Benchmark for Ca3Mn2Ge3O12 (I41/a)

Néel temperature. Calculations give 19 K with r2SCAN+U. Measurements give 13 K.

Volume. Calculations give 11.74 Å³/atom with r2SCAN+U. Measurements give 11.68 Å³/atom (diffraction).